{"formula": "GdVO4", "case": "(100) film, about 7 Å thick, with S for the outermost O", "xc": "DFT-HSE06", "IP [eV]": 6.91}
{"formula": "(110)-oriented Cs2TlMnCl6 surface", "sg": "Fm-3m", "case": "7.5 Å thick", "xc": "DFT-PBEsol", "mean nearest-neighbor separation [angstrom]": 2.637, "separation of the film's two opposite outermost atomic planes [angstrom]": 6.394, "smallest interatomic separation [angstrom]": 2.258}
{"formula": "Ir6NiGa5", "case": "thin film exposing the (001) face, approximately 13 Å thick, {110} in cubic notation", "xc": "DFT-PBEsol", "calculated band gap Eg [eV]": 0.00}
{"formula": "Fe3CoNi12", "sg": "P4/mmm", "case": "Cu atom occupying a Ni lattice site (site 1 of 5), with 8.33% copper", "xc": "PBEsol+DMFT", "maximum long-time d-shell magnetic moment in the paramagnetic phase [Bohr magnetons]": 2.571, "maximum equal-time d-shell moment [Bohr magnetons]": 2.762}
{"formula": "Li2BaAs2", "sg": "I4/mmm", "case": "Mg atom occupying a Li lattice site, sublattice concentration 1/18", "xc": "r2SCAN+D3(BJ)-ATM", "remark": "doubtful", "net magnetic moment of the simulation cell (spin only) [Bohr magnetons]": 1}
{"formula": "In2Al6As3Sb5", "sg": "R3m", "case": "neutral vacancy on the Sb sublattice (site 4 of 5), 48-atom host supercell, chemical potentials taken from the elemental phases", "xc": "DFT (LDA)", "remark": "doubtful: it includes the strain energy of another functional's geometry", "formation energy [eV]": 3.87}
{"formula": "Ca2Ir2GaSi", "sg": "P4mm", "xc": "r2SCAN+D3(BJ)", "density of electronic states g(E) within roughly 0.4 eV on either side of the Fermi level [states/eV per atom]": 0.380}
{"formula": "Zr5Te4", "sg": "I4/m", "xc": "SevenNet-l3i5 (machine-learned potential)", "volume [Å³ per atom]": 25.6, "measured": "volume = 24.74 Å³/atom (293 K, diffraction)"}
{"formula": "wurtzite AlAs", "xc": "DFT-HSE06", "absorption edge at α = 10 μm⁻¹ [eV]": 3.571, "reflectance at 589 nm [%]": 26.20, "refractive index at 589 nm": 3.097, "extinction coefficient k at 589 nm": 0.000, "refractive index at 193 nm": 1.734, "extinction coefficient k at 193 nm": 2.973, "measured": "AlAs (F-43m): refractive index = 3.18 (near the band-gap wavelength)"}
{"formula": "CdAl4Sb2As2Se", "sg": "Pm", "xc": "DFT-HSE06", "remark": "doubtful: it includes the strain energy of another functional's geometry", "excess enthalpy over a mechanical mixture of R3m CdAl4As4Se and R3m CdAl4Sb4Se [meV per atom]": 23.65}
{"formula": "(10-10)-oriented Ca2Pd surface", "sg": "P-62m", "case": "20.5 Å thick", "xc": "DFT-PBEsol", "work function Φ [eV]": 2.71}
{"formula": "KH2CoPO5", "sg": "Pmn2_1", "case": "neutral P-on-Co antisite defect, 40-atom host supercell, chemical potentials taken from the elemental phases", "xc": "DFT-r2SCAN", "remark": "doubtful", "formation energy [eV]": 2.31}
{"formula": "(11-20)-oriented OsTlO3 surface", "sg": "R-3", "case": "8.2 Å thick", "xc": "DFT-PBEsol", "E_surf [J m-2]": 0.59}
{"formula": "(010)-oriented Zr4Co surface", "sg": "Ibam", "case": "18.9 Å thick", "xc": "DFT-r2SCAN", "work function Φ [eV]": 3.47}
{"formula": "Rb2K2CdP2", "sg": "R-3m", "case": "(11-20) surface, 5.8 Å film", "xc": "r2SCAN+D3(BJ)", "E_surf [J m-2]": 0.30}
{"formula": "Y5Ge3C", "sg": "P6_3/mcm", "case": "Si atom occupying a Ge lattice site, sublattice concentration 1/12", "xc": "DFT-r2SCAN", "substitutional energy [eV]": 0.43}